{"compound": "copper aluminum chromium sulfide CuAlCr₄S₈", "space_group": "F4̄3m, No. 216", "method": "PBE0", "maximum site-projected spin moment [μB]": 3.114, "lab value": "ordered moment = 2.2 μB (for Cr, 2 K, powder neutron diffraction)"}
{"compound": "vacancy-ordered double perovskite cesium tellurium chloride", "system": "-1% biaxial strain in the (001) plane", "method": "DFT (r2SCAN)", "crystal density [g cm⁻³]": 3.444, "mean NN distance [Å]": 2.811, "distance from cesium to the closest atom in its first coordination shell [Å]": 3.703, "longest Cs–neighbour distance in the first coordination sphere [Å]": 3.737, "strain perpendicular to the (001) plane [%]": 0.870, "lab value": "unstrained Cs2TeCl6 (cubic, Fm-3m): density = 3.51 g/cm³"}
{"compound": "Hf1 O9 Pb1 Si3", "space_group": "P6̄c2, No. 188", "method": "MACE-MPA-0 (machine-learned potential)", "E_form [eV atom⁻¹]": -2.92}
{"compound": "cesium vanadium bromide CsVBr₃", "space_group": "P6₃/mmc, No. 194", "system": "+4.5% biaxial strain in the (10-10) plane", "method": "DFT (r2SCAN)", "remark": "not the ground state", "volume per atom [Å^3/atom]": 34.9, "lab value": "unstrained CsVBr3 (P63/mmc): volume = 31.36 Å³/atom (diffraction)"}
{"compound": "wurtzite indium antimonide", "method": "MACE-MPA-0+D3(BJ) (machine-learned potential)", "softest optical mode frequency at q = 0 (negative if unstable) [cm^-1]": 32.19}
{"compound": "SiC", "space_group": "Iba2", "method": "hybrid DFT (HSE06)", "theoretical energy band gap [eV]": 1.54, "lab value": "SiC (4H, P63mc): band gap = 3.23 eV (approximate)"}
{"compound": "barium lead zirconium oxide BaPbZr₂O₆", "space_group": "Pmm2, No. 25", "system": "+2% biaxial strain in the (001) plane", "method": "DFT (r2SCAN)", "remark": "doubtful", "conduction-band effective mass [m0]": 0.77}
{"compound": "Ga1 In1 S1 Te1", "space_group": "Pm, No. 6", "method": "DFT (PBE)", "lattice parameter a [Å]": 6.115, "b-axis length [Å]": 4.090, "lattice parameter c [Å]": 9.932, "crystal density [g cm⁻³]": 4.603, "mean NN distance [Å]": 2.552, "lattice parameter β (conventional cell) [deg]": 91.33}